Simulation summary

O4 Sc1 V1 (space group Cmcm, No. 63), in the AlVO4 lattice
functional: HSE
calculated lowest direct bandgap: 4.486 eV
experiment: unstrained O4 Sc1 V1 (I41/amd): optical gap 3.49 eV (77 K, lowest band of the luminescence excitation spectrum)

Hf1 N2 O1 Ti1 (space group I4mm, No. 107), biaxial ε∥ = +1.6%, (110) plane
functional: mTASK
calculated lowest direct bandgap: 2.050 eV

Sc2InN3 (space group P-3m1)
functional: r²SCAN
calculated lowest direct bandgap: 2.487 eV

Hg2 I2 Sb1 (space group P-1, No. 2)
functional: HSE06+D3(BJ)
calculated lowest direct bandgap: 2.137 eV
hole effective mass mh* harmonically averaged over directions: 0.570 m_e
Voigt–Reuss–Hill shear modulus: 8.31 GPa
VRH Young's modulus: 21.45 GPa
isotropic Poisson ratio (VRH): 0.290

Rb2BiSbO4 (space group C2), -1.5% uniaxial strain along [100]
functional: HSE
calculated lowest direct bandgap: 3.029 eV

Br2 Cl1 I1 K4 (space group I-4, No. 82)
functional: HSEsol
calculated lowest direct bandgap: 4.980 eV

Ag2 Br2 Hg1 I2 (space group P1, No. 1)
functional: HSE
calculated lowest direct bandgap: 2.290 eV

Ge5 S2 Sn1 Te4 (space group Cm, No. 8), uniaxially strained by +2% along [100]
functional: GGA-PBEsol
calculated lowest direct bandgap: 0.292 eV